First-principles data

Crystal, Space group, System, lab value, Functional, Remark, Result
monoclinic Pb2Ge2Se3Te3, #8, +1.5% uniaxial strain parallel to [010], -, PET-OMat-S (machine-learned potential), -, "energy relative to the unstrained cell 0.421 meV/atom; uniaxial stress, positive in tension 0.318 GPa"
hexagonal Ga2La, #191, -, volume 23.71 Å³/atom (diffraction), r²SCAN, -, volume 23.9 Å³ per atom
tetragonal hafnium oxide, -, ε_biax = +1.5% in the (001) plane, -, GGA-PBEsol, doubtful, hole mass (harmonic mean over directions) 1.504 m_e; energy relative to the unstrained cell 8.645 meV/atom
LaFeSi, I41md, -, -, SevenNet-0 (machine-learned potential), doubtful: it relaxed to a cell whose proportions differ from the given one's by over 8%, volume 20.3 Å³ per atom
Mn6SnGeC2, P4/mmm, -, -, MACE-MPA-0 (machine-learned potential), -, volume 11.9 Å³ per atom
Na3RbF4, Cmmm, -, -, PET-MAD-S 1.6 (machine-learned potential), -, formation energy -2.86 eV per atom
TaNbAsP, Cm, -, -, GGA-PBEsol, doubtful: it includes the strain energy of another functional's geometry, formation energy -0.87 eV per atom
monoclinic PdPt3Si4, #6, -, -, MACE-MPA-0 (machine-learned potential), -, volume 15.1 Å³ per atom
monoclinic SnGe2STe2, #8, +1% uniaxial strain parallel to [010], -, MACE-MPA-0 (machine-learned potential), -, "energy relative to the unstrained cell 0.299 meV/atom; uniaxial stress, positive in tension 0.351 GPa"
zinc-blende SiGe, F-43m, +2.4% biaxial strain in the (110) plane, "Si0.5Ge0.5 (alloy, amorphous): optical gap 1.43 eV (film, hydrogenated a-Si,Ge:H, about 50 at.% Ge, magnetron sputtered, Tauc plot)", GW (G0W0 from PBEsol), -, calculated band gap 0.79 eV
monoclinic ordered CdTe0.5S0.5, #8, -, -, GGA-PBEsol, -, formation energy -0.48 eV per atom
SrZnAsF, P4/nmm, on the lattice of SrZnPF, -, GGA-PBEsol, doubtful, mean electronic relative permittivity 8.348; long-wavelength refractive index (mean over directions) 2.889
tetragonal In8IrLa2, #123, -, -, SCAN, -, density of states within about 0.4 eV of the Fermi level 0.364 states/eV per atom
tetragonal AlFe2Mn, #139, -, -, GGA-PBEsol, -, shear modulus (Hill average) 148.7 GPa; Young's modulus (Hill average) 366.1 GPa; largest spin moment on one atom 2.080 μB; Poisson's ratio (Hill average) 0.231; longitudinal speed of sound in a polycrystal 7.613 km/s; transverse speed of sound in a polycrystal 4.501 km/s
trigonal ordered HfS1.75Se0.25, #156, ε_biax = -2.25% in the (0001) plane, -, PBE+D3(BJ), -, lattice constant a 7.075 Å; lattice constant c 5.872 Å; density 6.637 g/cm³; mean distance to the nearest neighbour 2.530 Å; shortest distance from S to its first shell of neighbours 2.518 Å; longest distance from S to its first shell of neighbours 2.532 Å
tetragonal Nb2ZrN3, #139, -, -, GGA-PBE, -, volume 11.3 Å³ per atom
tetragonal Al2CaSrO6, #123, under 3 GPa, -, GGA-PBE, -, density of states within about 0.2 eV of the Fermi level 0.636 states/eV per atom
inverse spinel MgGa2O4, Imma, +0.75% uniaxial strain along [001], "unstrained MgGa2O4 (inverse spinel, Fd-3m): density 5.33 g/cm³", GGA-PBEsol, -, lattice constant a 5.810 Å; lattice constant b 5.902 Å; lattice constant c 8.320 Å; density 5.302 g/cm³; mean distance to the nearest neighbour 1.914 Å; shortest distance from Mg to its first shell of neighbours 2.036 Å
cubic In2CuO4, #227, -, -, GGA-PBEsol, -, density 6.703 g/cm³; mean distance to the nearest neighbour 2.059 Å; lattice constant a 8.912 Å; mean distance from the In site to its 6 nearest neighbours 2.183 Å
orthorhombic ordered GaP0.6As0.4, #44, -, -, PET-OMAD-S+D3(BJ) (machine-learned potential), without LO-TO splitting, highest zone-center phonon frequency 383 cm⁻¹
tetragonal Al2CuNi, #123, +2% uniaxial strain parallel to [001], -, GGA-PBE, -, volume 12.7 Å³ per atom
tetragonal W2Ti, #139, -, -, PET-OMAD-S (machine-learned potential), -, shear modulus (Hill average) 65.29 GPa; Young's modulus (Hill average) 177.3 GPa; elastic constant C11 305.6 GPa; elastic constant C12 168.1 GPa; elastic constant C13 160.9 GPa; elastic constant C33 277.6 GPa
4H-germanium, #194, ε_biax = +3% in the (10-10) plane, -, GFN1-xTB (tight binding), -, lowest optical phonon at the zone centre (negative if imaginary) 42.29 cm⁻¹
tetragonal Mo4W2TaTi, #123, ε_biax = +0.75% in the (001) plane, -, PET-OMAD-S (machine-learned potential), -, volume 15.7 Å³ per atom
monoclinic NiCoF4, #14, -1.5% uniaxial strain parallel to [010], -, GGA-PBEsol, -, net magnetic moment 0.00 μB per atom
rhombohedral Al2YLaO6, #155, -, -, GGA-PBE, -, lattice constant a 5.364 Å; lattice constant c 13.01 Å; density 5.807 g/cm³; mean distance to the nearest neighbour 2.003 Å
AlB2-type molybdenum diboride, -, -, "MoB2 (phase not stated): Debye temperature 534 K (calorimetric, low-temperature heat capacity)", BLYP, -, elastic Debye temperature 724.5 K
orthorhombic CuK2Sb, #63, -, -, PET-OMAD-S (machine-learned potential), -, volume 31.3 Å³ per atom
trigonal CuCo3, #164, ε_biax = +0.75% in the (11-20) plane, -, PET-OMat-S (machine-learned potential), -, volume 11.2 Å³ per atom
monoclinic TiHf2S6, #12, ε_biax = -1% in the (001) plane, -, LDA, -, volume 19.2 Å³ per atom
cubic GeTiO3, -, -, -, GGA-PBEsol, -, lattice constant a 3.842 Å; density 4.935 g/cm³; mean distance to the nearest neighbour 2.080 Å
monoclinic ordered Sn0.125Si0.375Ge0.5, #8, ε_biax = +1.6% in the (001) plane, -, GFN1-xTB (tight binding), -, volume 24.6 Å³ per atom